Calculated properties

formula & space group & system & method & computed E$_g$ [eV] & experiment \\
\hline
Sr$_2$PdAuN & P4/mmm & in the Sr$_2$PdCuN lattice & hybrid DFT (HSE06) & 0.00 & - \\
AuPd & P-6m2 & - & DFT (LDA) & 0.00 & - \\
C2HgN2S2 & C2/m & at 2 GPa & DD-RSH-CAM & 4.46 & - \\
TaNb$_2$Cr$_2$Mo & Cmmm & - & AM05 & 0.00 & - \\
MgZnTe$_2$ & I$\bar{4}$2d & (110)-plane biaxial strain: +0.5% & HSEsol+SOC & 2.38 & - \\
MgGeSe$_2$ & P$\bar{3}$m1 & - & DFT (r2SCAN) & 1.13 & - \\
LaNaO$_2$ & R$\bar{3}$m & in the LaCuO$_2$ lattice & hybrid DFT (HSE06) & 3.03 & - \\
GaSc$_2$In$_3$N$_6$ & P3m1 & - & hybrid DFT (HSE06) & 2.56 & - \\
Na2LiTaSSe3 & Cm & - & sX-LDA & 3.15 & - \\
Cu2HgSnTe3Se & Cm & - & hybrid DFT (HSE06) & 0.36 & - \\
Be$_2$PN$_3$ & Cmc2$_1$ & - & DFT (LDA) & 5.07 & - \\
V3CrRu4 & Im-3m & - & DFT (r2SCAN) & 0.00 & - \\
kesterite-type Cu$_2$ZnGeTe$_4$ & - & uniaxial strain ∥ [100]: +2%, transverse dimensions constant & DFT (LDA) & 0.00 & - \\
Sn$_3$SSe$_5$ & R3 & - & DFT (LDA) & 0.60 & Sn3SSe5 (alloy, P-3m1): optical gap = 1.41 eV (300 K, piezoreflectance) \\
Zr$_2$CO & R3m & in the Ti$_2$CO lattice & DFT (LDA) & 0.00 & - \\
Si & C2/m & +2% uniaxial strain along [100] & SCC-DFTB (tight binding) & 1.01 & unstrained Si (diamond structure, Fd-3m): band gap = 1.12 eV \\
YLa2Al2 & Cmmm & - & DFT-PBEsol & 0.00 & - \\
sodalite-type Mg$_4$P$_6$N$_{12}$S & - & - & r2SCAN+D4 & 5.59 & - \\
PtAg & P6$_3$/mmc & - & hybrid DFT (HSE06) & 0.00 & - \\
Sr$_2$LuBiO$_6$ & C2/m & - & r2SCAN0 & 4.63 & - \\
discandium trisulfide & R$\bar{3}$c & (11$\bar{2}$0)-plane biaxial strain: +1.6% & r2SCAN+rVV10 & 1.82 & unstrained Sc2S3 (Fddd): band gap = 2.78 eV \\
Pd$_2$CuSn$_4$ & R$\bar{3}$m & (10$\bar{1}$0)-plane biaxial strain: +1.6% & hybrid DFT (HSE06) & 0.00 & - \\
aluminum monophosphide & P4$_2$/mnm & +1.5% [001] uniaxial strain & GW (G0W0 from r2SCAN) & 2.63 & unstrained AlP (F-43m): band gap = 2.45 eV (300 K, indirect) \\
KIBr2 & R-3m & - & DD-RSH-CAM & 4.52 & - \\